First-principles data

Crystal & Symmetry & Case & Method & Computed energy gap [eV] & experiment \\
\hline
monoclinic RuNiSi2 & No. 4 & under biaxial strain of -0.8% in the (100) plane & DFT (PBE) & 0.0 & - \\
trigonal Ba3SiS & No. 156 & pressure: 2 GPa & DFT (PBE) & 0.5 & - \\
trigonal HfNbWC3 & No. 156 & in the TaNbWC3 lattice & DFT (PBEsol) & 0.0 & - \\
ReSSe & P63mc & at 3 GPa & r2SCAN meta-GGA & 0.0 & ReSSe (alloy, P-1) at ambient pressure: optical gap 1.39 eV (exciton peak in optical absorption) \\